Simulation summary

We ran DFT (PBEsol) on delta′-NNb (+1.6% (0001) biaxial strain) and found that its V/N is 10.7 Å3/atom. In the lab, unstrained NNb (P63/mmc) shows a volume of 10.55 Å³/atom (diffraction).

We ran DFT (PBE) on GaAlNAs (Pmm2) (+1.5% biaxial strain in the (001) plane) and found that its computed band gap is 0.00 eV.

We ran DFT (PBE) on BiNaO₆Sn₂ (#99) (at a pressure of 1.5 GPa) (remark: doubtful) and found that its hole conductivity effective mass (directional harmonic mean) is 1.956 mₑ.

We ran r²SCAN+D3(BJ) on O₇RuSr₃Zr (#107) and found that its computed band gap is 0.00 eV.

We ran DFT-LDA on Cr₂I₂OS (#25) (at a pressure of 3 GPa) and found that its computed band gap is 0.00 eV.

We ran GFN1-xTB (tight binding) on GaAl2As3 (I-4m2) and found that its isotropic shear modulus μ (Hill approximation) is 28.46 GPa and its isotropic Young's modulus in the Voigt–Reuss–Hill (VRH) scheme is 74.21 GPa.

When CaO₆PbRu₂ (#121) is calculated with SCAN, the magnetic moment per atom is 0.36 μ_B/atom.

We ran r2SCAN meta-GGA on Bi₂GeSb₂Te₇ (#156) (+3% (0001) biaxial strain) and found that its computed band gap is 0.29 eV.

When Co₃GeRuSi (#6) is calculated with SevenNet-0 (machine-learned potential), the bulk elastic modulus is 187 GPa.

When As₅LaY₄ (#166) is calculated with r2SCAN meta-GGA, the N(E) within ~0.2 eV of EF is 0.075 states/eV per atom.

We ran DFT-LDA on Hg2ZnTe3 (C2) and found that its computed Eg (direct) is 0.787 eV.

When cubic GaSb is calculated with DFT (PBEsol) (remark: without LO-TO splitting), the highest phonon wavenumber at q = 0 (without LO–TO splitting) is 226 cm-1. In the lab, GaSb (F-43m) shows a highest zone-centre phonon of 226 cm⁻¹ (by Raman scattering, on a bulk sample).